crystal  symmetry  system  functional  remark  result  lab value
Ga5Al2Sb7  I-4m2  -  r2SCAN  -  lattice parameter along the a axis 4.351 Å; length of lattice vector c 42.92 Å  -
chalcopyrite magnesium silicon diphosphide  -  zinc incorporated on the silicon sublattice (ZnSi), 1 in 16  r2SCAN  -  lattice parameter along the a axis 5.744 Å; length of lattice vector c 10.15 Å; avg. dopant–NN distance (4 neighbors) 2.351 Å; relative change in mean atomic volume 0.336 %  -
SrSi2  R-3m  -  r2SCAN  -  lattice parameter along the a axis 3.955 Å; length of lattice vector c 32.12 Å  -
TaPd  P4/nmm  scandium incorporated on the tantalum sublattice (ScTa), 1 in 16  r2SCAN  -  lattice parameter along the a axis 3.284 Å; length of lattice vector c 6.106 Å; avg. dopant–NN distance (14 neighbors) 2.996 Å; relative change in mean atomic volume 0.416 %  -
ZrTi2Nb2N5  I4mm  -  r2SCAN  -  lattice parameter along the a axis 3.094 Å; length of lattice vector c 22.13 Å; D_calc 6.944 g/cm^3; mean nearest-neighbor separation 2.135 Å; shortest interatomic distance d_min 2.028 Å  -
Nb2W5C2N5  P-6m2  zirconium incorporated on the tungsten sublattice (ZrW) (site 1 of 3), 6.67% Zr  r2SCAN  -  lattice parameter along the a axis 2.919 Å; length of lattice vector c 19.99 Å; avg. dopant–NN distance (6 neighbors) 2.237 Å; relative change in mean atomic volume 0.763 %  -
YCu2Zn3  P6/mmm  platinum incorporated on the copper sublattice (PtCu), 1 in 12  r2SCAN  -  lattice parameter along the a axis 5.125 Å; length of lattice vector c 4.160 Å; avg. dopant–NN distance (6 neighbors) 2.594 Å; relative change in mean atomic volume 0.902 %  -
Sn3PtSSe7  P1  -  rev-vdW-DF2  -  lattice parameter along the a axis 3.818 Å; length of lattice vector b 6.606 Å; length of lattice vector c 12.23 Å  -
TiVMo2O10  P4  -  r2SCAN  -  lattice parameter along the a axis 6.719 Å; length of lattice vector c 4.063 Å  -
Ti4Rh3  R-3  -  r2SCAN  -  lattice parameter along the a axis 11.59 Å; length of lattice vector c 5.350 Å  -
V4CrCo  P4/mmm  -  r2SCAN  -  lattice parameter along the a axis 2.903 Å; length of lattice vector c 8.748 Å  -
Mo3Ir  Pm-3n  tantalum incorporated on the molybdenum sublattice (TaMo), 16.7% Ta  r2SCAN  -  lattice parameter along the a axis 4.998 Å; avg. dopant–NN distance (14 neighbors) 2.905 Å; relative change in mean atomic volume 1.819 %  -
Ru5Rh  R32  -  r2SCAN  -  lattice parameter along the a axis 4.683 Å; length of lattice vector c 12.81 Å; D_calc 12.45 g/cm^3; mean nearest-neighbor separation 2.642 Å; shortest interatomic distance d_min 2.642 Å  -
KNaZn3O4  Cm  -  r2SCAN  -  lattice parameter along the a axis 11.80 Å; length of lattice vector b 3.365 Å; length of lattice vector c 8.338 Å  -
InBi  -  (010) film, about 8 Å thick (on the ordered crystal's own axes)  PBEsol  -  lattice parameter along the a axis 3.290 Å; length of lattice vector b 6.220 Å; mean nearest-neighbor separation 3.110 Å; geometric thickness (center to center of the outermost atoms) 5.653 Å  -
Mg3Rh3Ge  R-3m  -  r2SCAN  -  lattice parameter along the a axis 8.457 Å; length of lattice vector c 5.410 Å  -
Cr3PdN  Pm-3m  oxygen incorporated on the nitrogen sublattice (ON), 25% O  PBEsol  not the ground state; doubtful  lattice parameter along the a axis 3.789 Å; avg. dopant–NN distance (6 neighbors) 1.919 Å; relative change in mean atomic volume 0.240 %  -
Hf3TiS3Se5  -  antimony incorporated on the selenium sublattice (SbSe) (site 1 of 5) in a sheet, 1 in 15  r2SCAN  -  lattice parameter along the a axis 3.653 Å; length of lattice vector b 12.79 Å; geometric thickness (center to center of the outermost atoms) 3.535 Å; avg. dopant–NN distance (3 neighbors) 2.875 Å; areal strain based on area per atom -0.311 %  -
hafnium(IV) oxide  P42/nmc  iron incorporated on the hafnium sublattice (FeHf), 6.25% Fe  HSE06  -  lattice parameter along the a axis 3.578 Å; length of lattice vector c 5.236 Å; avg. dopant–NN distance (4 neighbors) 1.796 Å; relative change in mean atomic volume 1.072 %  -
BaAu2SiS3Se  P1  -  r2SCAN  -  lattice parameter along the a axis 6.360 Å; length of lattice vector b 6.440 Å; length of lattice vector c 6.508 Å  -
CaZr3N4  P63/mmc  -  r2SCAN  -  lattice parameter along the a axis 3.266 Å; length of lattice vector c 21.87 Å  -
ScAu2Al  Fm-3m  -  r2SCAN  -  lattice parameter along the a axis 6.549 Å  a = 6.526 Å (polycrystal, powder X-ray diffraction)
Hg2Zn3S4Se  Cm  antimony incorporated on the sulfur sublattice (SbS) (site 3 of 4), 1 in 20  r2SCAN  -  lattice parameter along the a axis 13.34 Å; length of lattice vector b 3.969 Å; length of lattice vector c 9.868 Å; avg. dopant–NN distance (4 neighbors) 2.617 Å; relative change in mean atomic volume 1.370 %  -
BaCO3  Ama2  La substituting for Ba, 1 in 6  PBEsol  -  lattice parameter along the a axis 8.967 Å; length of lattice vector b 7.076 Å; length of lattice vector c 4.848 Å; avg. dopant–NN distance (6 neighbors) 2.464 Å; relative change in mean atomic volume -3.631 %  -
La3Cu  P4/mmm  gadolinium incorporated on the lanthanum sublattice (GdLa) (12-fold site), 1 in 24  PBEsol  -  lattice parameter along the a axis 3.627 Å; length of lattice vector c 8.514 Å; avg. dopant–NN distance (12 neighbors) 3.614 Å; relative change in mean atomic volume -0.032 %  -
BaNi4O8  R-3m  tin incorporated on the nickel sublattice (SnNi) (site 1 of 2), 1 in 8  PBEsol  -  lattice parameter along the a axis 5.760 Å; length of lattice vector c 18.68 Å; avg. dopant–NN distance (6 neighbors) 2.044 Å; relative change in mean atomic volume 4.544 %  -
ordered Sn0.5Ge0.5O2  Pmmm  bismuth incorporated on the germanium sublattice (BiGe) (site 1 of 2), 1 in 8  r2SCAN  -  lattice parameter along the a axis 3.085 Å; length of lattice vector b 6.578 Å; length of lattice vector c 6.566 Å; avg. dopant–NN distance (6 neighbors) 2.175 Å; relative change in mean atomic volume 3.173 %  -
Bi2Sn3As6  Cm  -  PBEsol  -  lattice parameter along the a axis 7.110 Å; length of lattice vector b 4.110 Å; length of lattice vector c 18.62 Å  -
trigonal Ge2Bi2Te5  -  -  r2SCAN+rVV10  -  lattice parameter along the a axis 4.267 Å; length of lattice vector c 17.88 Å  a = 4.3, c = 17.366 Å (trigonal, 293 K)
Sc4AsTe3  I4/mmm  -  r2SCAN  -  lattice parameter along the a axis 5.771 Å; length of lattice vector c 11.73 Å; D_calc 5.421 g/cm^3; mean nearest-neighbor separation 2.786 Å; shortest interatomic distance d_min 2.607 Å  -
Zr2Ge  -  (101) surface slab, about 10 Å thick  PBEsol  -  lattice parameter along the a axis 6.591 Å; length of lattice vector b 8.495 Å; mean nearest-neighbor separation 2.771 Å; geometric thickness (center to center of the outermost atoms) 8.771 Å  -
Hf5Zr2C3N4  Cm  tin incorporated on the zirconium sublattice (SnZr) (next to 3 C and 3 N), 1 in 6  r2SCAN  -  lattice parameter along the a axis 5.630 Å; length of lattice vector b 3.251 Å; length of lattice vector c 18.70 Å; avg. dopant–NN distance (6 neighbors) 2.319 Å; relative change in mean atomic volume 0.205 %  -